compound	symmetry	functional	transverse speed of sound in a polycrystal [km/s]	elastic Debye temperature [K]	measured
CdZn3Te2Se2	Pmm2	Stillinger-Weber (force field)	2.237	249.0	-
In5GaNP4As	R3	MACE-MPA-0+D3(BJ) (machine-learned potential)	2.361	276.9	-
CsKIn2O2	Cm	PBEsol	1.675	189.8	-
CuAgZnSiTe4	I-4	PET-OMat-S (machine-learned potential)	1.878	203.7	-
BaSr3Cl4Br4	I4mm	PBEsol	1.784	189.9	-
Cd3SeSTe	C2221	LDA	1.697	186.8	-
GeSi4C	Cm	PBEsol	4.706	608.2	-
Cs3KBeBi2	R3m	PET-OMat-S (machine-learned potential)	1.041	92.87	-
Mg2Hg2SeS3	Pm	PET-OMAD-S (machine-learned potential)	1.680	193.8	-
Fe6Co2NiPd3	C2/m	EAM (force field)	2.303	332.3	-
La2InGa3Al4	Amm2	MACE-MPA-0 (machine-learned potential)	2.382	285.3	-
KTlSn2Br6	R3	PET-OMat-S (machine-learned potential)	0.793	77.38	-
Ca3InPd4	Im-3m	PET-OMAD-S (machine-learned potential)	1.792	223.8	-
CoNi5	P-62m	PBEsol	3.193	487.4	-
K2Li2TiSe4	C222	PBEsol	1.623	181.6	-
Sn4AsIBr4	Cm	PBEsol	1.343	138.8	-
Y2Si3Ge	C2221	PET-OMAD-S (machine-learned potential)	2.311	288.6	-
Cs2KLa3Te3Se3	P1	PET-MAD-S 1.6 (machine-learned potential)	1.885	184.7	-
Ba2CN2I2	C2/m	PBEsol	1.395	152.9	-
AgAlSeTe	I212121	PBEsol	1.807	202.1	-
LaScInN3	P2/m	PBEsol	3.296	454.1	-
LiCuAl2SeTe3	P1	PET-MAD-S 1.6 (machine-learned potential)	2.118	235.0	-
BaMoO4	I41/amd	PBEsol	1.850	234.1	BaMoO4 (I41/a): Debye temperature = 295 K (calorimetric, relaxation calorimetry at very low temperatures)
Li3PSe3S	Cm	PBEsol	1.741	209.7	-
BaSr2O3	Cmcm	rigid-ion Morse (force field)	2.460	309.4	-
Na2TlCl3	Immm	PBEsol	1.652	186.3	-
MgGa2GeN4	Pmm2	LDA	4.187	618.2	-
Hg2SeS	P1	MACE-MPA-0+D3(BJ) (machine-learned potential)	1.272	144.2	-
TiMnAlGa	I4/mmm	MACE-MPA-0 (machine-learned potential)	3.415	460.8	-
Sc4HfZrN4	C2/m	PET-OMat-S (machine-learned potential)	3.964	540.1	-
Sc2InYN4	C2/m	PBEsol	4.552	651.0	-
Nb3VFe4Sb4	P-43m	PET-OMat-S (machine-learned potential)	3.139	402.4	-